Computed values

| formula | symmetry | system | experiment | functional | result |
|---|---|---|---|---|---|
| hexagonal zinc(II) sulfide | - | - | - | revPBE+D3(BJ) | min. optical phonon freq. at Γ (imag. as negative) 63.92 cm^-1 |
| Mg2HgZnO4 | P4mm | +3.6% shear strain between [110] and [001] | - | PET-MAD-S 1.6 (machine-learned potential) | strain energy per atom 1.912 meV/atom; shear stress τ 1.476 GPa |
| Bi3Sb3SeS2Te6 | - | sheet, -0.8% biaxial strain in its plane | - | DFT-PBEsol | strain energy per atom 1.175 meV/atom; average in-plane stress (tensile positive) -0.660 N/m |
| L12 Ni3Mn | Pm-3m | - | - | DFT-PBEsol | bulk elastic modulus 207 GPa |
| tantalum(IV) carbide | P3m1 | - | TaC (Fm-3m): volume 11.04 Å³/atom (diffraction) | DFT-PBEsol | atomic volume 13.7 Å³ per atom |
| Cr3Si-type Ta3Si | - | +1.5% uniaxial strain along [110] | - | PET-OMat-S (machine-learned potential) | strain energy per atom 2.379 meV/atom; uniaxial stress σ (positive in tension) 3.028 GPa |
| HfSiC2 | P3m1 | - | - | WC | conduction-band effective mass 0.59 m_e |
| Fe2CoPt5Ni2 | P4mm | +0.5% biaxial strain in the (100) plane | - | EAM (force field) | strain energy per atom 0.553 meV/atom; mean in-plane stress σ_∥ (positive = tensile) 1.383 GPa |
| HfZrGe2O8 | I-4 | -4.5% uniaxial strain along [001] | - | DFT-PBEsol | strain energy per atom 20.14 meV/atom; uniaxial stress σ (positive in tension) -14.08 GPa |
| Sr2ZrVO6 | P4/mmm | +4.5% biaxial strain in the (001) plane | - | DFT-PBE | ε_zz (z normal to the (001) plane) -2.305 % |
| NaAgO | I4/mmm | - | - | GLLB-SC | calculated E_g 2.88 eV |
| NbW3 | P4/mmm | +4.5% shear strain between [100] and [001] | - | DFT-PBEsol | calculated E_g 0.00 eV |